Simulation summary

Cd2SeTe in R3m, no. 160 by PET-OMat-S+D3(BJ) (machine-learned potential) → polycrystalline shear modulus in the Voigt-Reuss-Hill approximation 11.74 GPa, polycrystalline Young's modulus (Hill) 32.28 GPa, c11 63.46 GPa, c12 33.95 GPa, c13 30.92 GPa, c33 68.42 GPa
Na3CuBr4 in P-43m by DFT (PBE) → polycrystalline shear modulus in the Voigt-Reuss-Hill approximation 3.55 GPa, polycrystalline Young's modulus (Hill) 9.99 GPa, c11 20.87 GPa, c12 16.57 GPa, c44 4.97 GPa
DyPtBi in F-43m by MACE-MPA-0 (machine-learned potential) → polycrystalline shear modulus in the Voigt-Reuss-Hill approximation 35.78 GPa, polycrystalline Young's modulus (Hill) 95.14 GPa, c11 150.0 GPa, c12 64.57 GPa, c44 31.79 GPa, Poisson's ratio (Hill) 0.330
TiCuAl2 intermetallic in R3m, no. 160 by PET-OMat-S (machine-learned potential) → polycrystalline shear modulus in the Voigt-Reuss-Hill approximation 37.83 GPa, polycrystalline Young's modulus (Hill) 100.9 GPa, c11 140.5 GPa, c12 98.49 GPa, c13 48.00 GPa, c33 246.1 GPa
InAlO3 (indium aluminum oxide) in R32, no. 155 by SevenNet-l3i5 (machine-learned potential) → polycrystalline shear modulus in the Voigt-Reuss-Hill approximation 83.68 GPa, polycrystalline Young's modulus (Hill) 218.8 GPa, c11 333.4 GPa, c12 165.8 GPa, c13 111.8 GPa, c33 277.1 GPa
zincblende AgBr by DFT (PBEsol) → polycrystalline shear modulus in the Voigt-Reuss-Hill approximation 3.85 GPa, polycrystalline Young's modulus (Hill) 11.17 GPa, c11 38.94 GPa, c12 35.31 GPa, c44 6.35 GPa [measured: AgBr (Fm-3m): shear modulus = 8.7 GPa (treated as isotropic solid), Young's modulus = 25.3 GPa]
GeHf2N4 in P21/m, no. 11 by MACE-MPA-0 (machine-learned potential) → polycrystalline shear modulus in the Voigt-Reuss-Hill approximation 43.12 GPa, polycrystalline Young's modulus (Hill) 112.4 GPa, Poisson's ratio (Hill) 0.303, polycrystalline longitudinal elastic wave velocity v_l 4.422 km s⁻¹, aggregate shear-wave velocity V_S 2.349 km s⁻¹, Debye temperature derived from elastic moduli 318.7 K
gamma-CuCl, initialized as B3 (zinc blende) by GFN1-xTB (tight binding) → polycrystalline shear modulus in the Voigt-Reuss-Hill approximation 12.66 GPa, polycrystalline Young's modulus (Hill) 35.47 GPa, E − E_WZ -5.03 meV atom⁻¹, Poisson's ratio (Hill) 0.401, polycrystalline longitudinal elastic wave velocity v_l 4.412 km s⁻¹ [measured: shear modulus = 8.9 GPa, Young's modulus = 24.8 GPa, Poisson's ratio = 0.396 (zincblende, Hill average from single-crystal stiffnesses, ultrasonic pulse), longitudinal speed of sound = 3.512 km/s (zincblende, Hill average from single-crystal stiffnesses, ultrasonic pulse)]
rock-salt SnSe in Fm-3m by PW91 → polycrystalline shear modulus in the Voigt-Reuss-Hill approximation 30.19 GPa, polycrystalline Young's modulus (Hill) 75.51 GPa, c11 127.4 GPa, c12 12.01 GPa, c44 18.96 GPa, Poisson's ratio (Hill) 0.251 [measured: SnSe (Pnma): Poisson's ratio = 0.37 (ultrasonic pulse echo); SnSe (α, Pnma): shear modulus = 16 GPa, Young's modulus = 39 GPa]
Hf2Ti2VSi3 in Pm by PET-OMat-S (machine-learned potential) → polycrystalline shear modulus in the Voigt-Reuss-Hill approximation 63.96 GPa, polycrystalline Young's modulus (Hill) 166.4 GPa
LiAuTa2O6 in R3 by SevenNet-l3i5 (machine-learned potential) → polycrystalline shear modulus in the Voigt-Reuss-Hill approximation 52.43 GPa, polycrystalline Young's modulus (Hill) 137.1 GPa, c11 188.7 GPa, c12 69.80 GPa, c13 85.59 GPa, c33 211.4 GPa
As2Si3O9 in P63/m, no. 176 by MACE-MPA-0+D3(BJ) (machine-learned potential) → polycrystalline shear modulus in the Voigt-Reuss-Hill approximation 29.07 GPa, polycrystalline Young's modulus (Hill) 68.90 GPa, c11 110.9 GPa, c12 3.81 GPa, c13 20.96 GPa, c33 40.44 GPa
Co3Cu3Sb2 (cobalt copper antimonide) in P4mm, no. 99 by PET-OMat-S (machine-learned potential) → polycrystalline shear modulus in the Voigt-Reuss-Hill approximation 50.27 GPa, polycrystalline Young's modulus (Hill) 132.9 GPa, c11 186.1 GPa, c12 95.15 GPa, c13 93.05 GPa, c33 181.5 GPa
wurtzite InSb in P63mc, no. 186 by DFT-LDA (remark: doubtful) → polycrystalline shear modulus in the Voigt-Reuss-Hill approximation 20.03 GPa, polycrystalline Young's modulus (Hill) 52.55 GPa, c11 74.54 GPa, c12 38.20 GPa, c13 25.21 GPa, c33 91.97 GPa [measured: InSb (F-43m): shear modulus = 22.1 GPa (isotropic average of measured elastic constants); InSb (zincblende, F-43m): Young's modulus = 61.9 GPa (isotropic polycrystal average)]
vacancy-ordered double perovskite Cs2SnCl6 by DFT (PBEsol) → polycrystalline shear modulus in the Voigt-Reuss-Hill approximation 6.11 GPa, polycrystalline Young's modulus (Hill) 15.48 GPa, c11 17.22 GPa, c12 7.93 GPa, c44 7.34 GPa
PdAg3 in P-6m2 by EAM (force field) → polycrystalline shear modulus in the Voigt-Reuss-Hill approximation 34.99 GPa, polycrystalline Young's modulus (Hill) 95.12 GPa, c11 170.1 GPa, c12 99.35 GPa, c13 71.98 GPa, c33 188.3 GPa